CdAu2Y [Fm-3m] was studied in WC, where its theoretical energy band gap equals 0.00 eV. Within RS-DDH, VTaZnO6 [P1] is found to have a theoretical energy band gap of 5.03 eV. Within MVS, Mg4Ra2Se3S3 [C2] is found to have a theoretical energy band gap of 2.68 eV. Lu2TaNbSe8 [P2] was studied in LDA, where its theoretical energy band gap equals 0.28 eV. Within SCAN+rVV10, ZnHg3CdS5 [R3m] is found to have a theoretical energy band gap of 0.17 eV. Within HSE12s, NiPdGe [P4/nmm] is found to have a theoretical energy band gap of 0.00 eV. Within r²SCAN, RbCsMgBrCl3 [I4mm] (+1% biaxial strain in the (001) plane) is found to have a theoretical energy band gap of 5.25 eV. Within r2SCAN+D3(BJ)-ATM, AlV2 [Cmcm] (under 9 GPa pressure) is found to have a theoretical energy band gap of 0.00 eV. InAl3GaBAs6 [Cm] was studied in GAM, where its theoretical energy band gap equals 0.18 eV. Within HSEsol, FeRh4Ge3 [P4/mmm] is found to have a theoretical energy band gap of 0.00 eV. Within HSE, ordered Nb2.5Ta0.5Sn [P-4m2] is found to have a theoretical energy band gap of 0.00 eV. Al2STe2 [Imm2] was studied in HSE, where its theoretical energy band gap equals 3.23 eV. Within HISS, In3AlP4 [R3m] is found to have a theoretical energy band gap of 2.37 eV. In the lab, In3AlP4 (alloy, P63mc) shows a band gap of 2.05 eV (nanostructure, 300 K, cathodoluminescence). Within HSE, Ag5Zr [Cmmm] (in the unit cell of ZrPd5) is found to have a theoretical energy band gap of 0.00 eV. Within LDA, NiP2 (nickel diphosphide) [P21/c] is found to have a theoretical energy band gap of 0.00 eV. As measured, NiP2 (monoclinic, C2/c) has a band gap of 0.5 eV (polycrystal, thermal gap, extrapolated to 0 K, resistivity versus temperature). Rh3Hf2Y [P4/mmm] was studied in LDA, where its theoretical energy band gap equals 0.00 eV.